Simulation summary

## Cr$_{4}$Gd$_{4}$O$_{11}$ (space group P1, no. 1)
r²SCAN+U results
hull distance: 81 meV atom⁻¹
crystal density: 7.51 g cm⁻³

## ZnPtTi (space group Cmcm, no. 63)
r²SCAN results
450 nm reflectance: 49 %
550 nm reflectance: 54 %
633 nm reflectance: 54 %
650 nm reflectance: 54 %

## Hf5TiFe6 (space group Immm)
r²SCAN results
total magnetic moment per atom: 0.00 Bohr magnetons per atom

## Y$_{4}$N$_{3}$ (space group Pm$\bar{3}$m, no. 221)
r²SCAN results
color coordinate L*: 58
CIELAB a*: 9
b* coordinate in CIELAB colour space: 1
CIELAB chroma: 9

## TaIr (space group P21/m)
r²SCAN results
heat of formation: -0.65 eV atom⁻¹

## Cs$_{2}$S$_{2}$ (space group Immm, no. 71)
HSE results
calculated band gap: 2.70 eV

## CrCaB$_{3}$O$_{7}$ (space group Cmme, no. 67)
r²SCAN+U results
mean atomic volume: 8.8 Å³ per atom

## PbSn2Se3 (space group P-3m1)
r²SCAN+rVV10 results
color coordinate L*: 82
CIELAB a*: 0.00
b* coordinate in CIELAB colour space: -4
CIELAB chroma: 4

## GaZnRh$_{2}$Sr$_{2}$ (space group Ibam, no. 72)
r²SCAN results
unscreened free-carrier plasma energy ħω_p: 3.62 eV
smallest principal Drude plasma energy ħω_p: 1.96 eV
energy of the lowest plasmon mode: 5.64 eV
quasi-static Q$_{LSPR}$ (−ε$_{1}$/ε$_{2}$) at 633 nm: 0.42
solar absorptance at zero transmittance: 38 %
luminous transmittance T$_{lum}$ for a 10 nm thin film: 28 %

## Ga$_{3}$La$_{2}$Si (space group Pmm2, no. 25)
r²SCAN results
average QTAIM charge of La: 1.42 e
average QTAIM charge of Ga: -0.64 e
average QTAIM charge of Si: -0.93 e

## WFe$_{2}$O$_{6}$ (space group Pnnm, no. 58)
r²SCAN+U results
mean atomic volume: 11.3 Å³ per atom
observed: WFe2O6 (Pbcn): volume 10.59 Å³/atom (diffraction)

## U$_{3}$PaRb$_{4}$Te$_{8}$ (space group R$\bar{3}$m, no. 166)
r²SCAN+rVV10 results
Fermi-level DOS including spin-orbit effects: 0.42 per eV per atom